1. BAs (space group P-6m2): PBE0@PBE calculated energy gap 1.49 eV; vs expt.: BAs (cubic (zinc blende), F-43m): band gap = 1.82 eV (single crystal, 300 K, UV-visible absorption)
2. GeSe, sheet: HSE06@PBE calculated energy gap 1.26 eV